Calculated properties

| crystal | space group | system | theory | remark | result | expt. |
|---|---|---|---|---|---|---|
| O3-NaScO2 | R-3m | - | DFT-PBE | - | cell length a 3.177 Å; c-axis lattice parameter 16.41 Å | a = 3.166, c = 16.27 Å (diffraction) |
| LiIrGa2 | I4/mmm | neutral Ir(Li), 32-atom simulation cell, +1.5% equibiaxial strain parallel to (001) | DFT-PBEsol | - | average DOS within approximately ±0.4 eV of the Fermi level 0.323 states/eV per atom | - |
| (311) germanium surface | - | 8.7 Å thick hydrogen-passivated film | DFT-r2SCAN | - | E_vac − E_VBM 4.97 eV | - |
| In3GaN4 | R3m | neutral Li(i), 32 atoms per supercell, pure elements as reference | r²SCAN+D3(BJ) | - | formation enthalpy -0.17 eV | - |
| TiRuO4 | P-42_1m | - | MACE-MPA-0 (machine-learned potential) | - | atomic volume 10.8 Å³/atom | - |
| chromium triiodide | P3_112 | 2D form, 2L | PBE+D3(BJ) | - | net spin moment 0.75 Bohr magnetons per atom | - |
| Cu2PbO2 | C2/c | - | DFT-PBE | - | calculated largest gap near E_F 0.677 eV; calculated energy of the lowest unoccupied state relative to the highest occupied state 0.677 eV | band gap 1.7 eV (powder, optical measurement) |
| Sn2GeSi | R3m | - | PET-OMat-S (machine-learned potential) | - | c44 27.75 GPa; ν_H 0.234; Vickers hardness (empirical model) 4.681 GPa; longitudinal acoustic velocity (polycrystalline average) 4.298 km s⁻¹; polycrystalline transverse sound velocity 2.531 km s⁻¹; Debye temperature (elastic) 271.8 K | - |
| MgCd3O4 | Amm2 | - | PET-MAD-S 1.6+D3(BJ) (machine-learned potential) | - | atomic volume 15.5 Å³/atom | - |
| Sc2GaAlN4 | I-4 | neutral V(Ga), 32 atoms per supercell, pure elements as reference | DFT-PBEsol | - | formation enthalpy 7.73 eV | - |
| (11-20) In2Ga2As3Sb surface | R3m | t_film = 10.6 Å | DFT-PBEsol | - | E_vac − E_VBM 4.80 eV | - |
| nickel dioxide | - | neutral V(Ni) in a sheet, with -1.5% equibiaxial in-plane strain applied to a 36-atom cell | DFT-HSE06 | - | calculated energy of the lowest unoccupied state relative to the highest occupied state 0.382 eV; net spin magnetic moment per cell 4 μB; largest single-site spin moment (m_max) 0.613 μB | - |
| (001) rock-salt zirconium nitride surface | Fm-3m | t_film = 4.6 Å | DFT-r2SCAN | - | work function φ 2.59 eV | ZrN (Fm-3m): work function 3.9 eV |
| (110) zinc telluride surface | - | t_film = 10.9 Å | DFT-PBE | - | γ_surf 0.25 J/m2 | surface energy 0.56 J/m² ((110) face, fracture energy, fracture experiments) |
| SrPd2As2 | I4/mmm | neutral Sr vacancy, 25-atom cell | DFT-PBE | - | average DOS within approximately ±0.4 eV of the Fermi level 0.512 states/eV per atom | - |
| (100) ZrLiSiAs surface | P4/nmm | t_film = 5.4 Å | DFT-PBEsol | - | average DOS within approximately ±0.2 eV of the Fermi level 0.543 states/eV per atom | - |
| Ga3AlN4 | P-43m | neutral Ga(Al), 32 atoms per supercell, pure elements as reference | DFT-PBEsol | - | formation enthalpy 1.75 eV | - |
| Co2HfSi2 | I4/mmm | - | PET-OMat-S (machine-learned potential) | - | ΔH_f -0.75 eV per atom | - |
| TiNbMn3Fe | Cmc2_1 | - | PET-OMat-S (machine-learned potential) | - | Voigt–Reuss–Hill shear modulus 62.35 GPa; E_VRH 167.2 GPa; maximum phonon frequency at Γ (simulation cell) 329.1 cm⁻¹; TiNbFe4–TiNbMn4 mixing energy (P63mc endmembers as reference) 8.664 meV/atom | - |
| copper aluminum ditelluride | R-3m | - | DFT-r2SCAN | - | average DOS within approximately ±0.2 eV of the Fermi level 0.396 states/eV per atom; average v_F 5.706 10⁵ m/s | - |
| LaYNb2O8 | C2 | - | MACE-MPA-0+D3(BJ) (machine-learned potential) | - | ΔH_f -3.31 eV per atom | - |
| CaB6 | Pm-3m | (110) surface, 11.7 Å film | DFT-PBEsol | - | work function φ 5.09 eV | CaB6 (Pm-3m): work function 2.86 eV (thermionic emitter) |
| ScIn3O6 | R3 | neutral Sc-on-In antisite (site 2 of 3), 30-atom cell, from the pure elements | DFT-PBE | - | formation enthalpy -4.95 eV | - |
| tantalum carbide | P6_3mc | - | DFT-PBE | doubtful: the average over energy may be far from the value at the Fermi level itself, and can even change the other way | average DOS within approximately ±0.2 eV of the Fermi level 0.365 states/eV per atom | - |
| rubidium auride | Pm-3m | Pt(Au), 25% Pt substitution | DFT-PBEsol | - | cell length a 3.970 Å; average distance from the dopant site to its 8 nearest neighbors 3.438 Å; atomic volume change ΔΩ/Ω_0 -4.378 % | - |
| In5Al3P2Sb6 | Pm | neutral F(i), 32 atoms per supercell, pure elements as reference | SevenNet-l3i5 (machine-learned potential) | - | formation enthalpy -2.86 eV | - |
| 15R-ZnS | R3m | - | DFT-PBE | - | atomic volume 20.2 Å³/atom | volume 19.85 Å³/atom (15-layer polytype, diffraction) |
| CuIn2O4 | I41/amd | neutral Li interstitial, 28-atom cell | DFT-r2SCAN | - | average DOS within approximately ±0.4 eV of the Fermi level 0.238 states/eV per atom; near-E_F spin polarization -97.59 %; net spin magnetic moment per cell 3 μB; largest single-site spin moment (m_max) 0.588 μB | - |
| Hf3ZnN | Cmcm | - | DFT-r2SCAN | - | cell length a 3.314 Å; unit-cell edge length b 11.22 Å; c-axis lattice parameter 8.769 Å | - |
| (110) indium antimonide surface | - | t_film = 9.2 Å | DFT-PBEsol | - | calculated electronic band gap 0.70 eV | bulk InSb (ZnS type, F-43m): band gap 0.17 eV (298 K) |
| Ge2SnSi3N8 | Pm | - | HSE06@PBE | - | calculated electronic band gap 3.90 eV | - |
| Ni | Fm-3m | (001) surface, 10.4 Å film | revPBE | - | average DOS within approximately ±0.2 eV of the Fermi level 1.627 states/eV per atom; near-E_F spin polarization -80.57 %; largest single-site spin moment (m_max) 0.767 μB | - |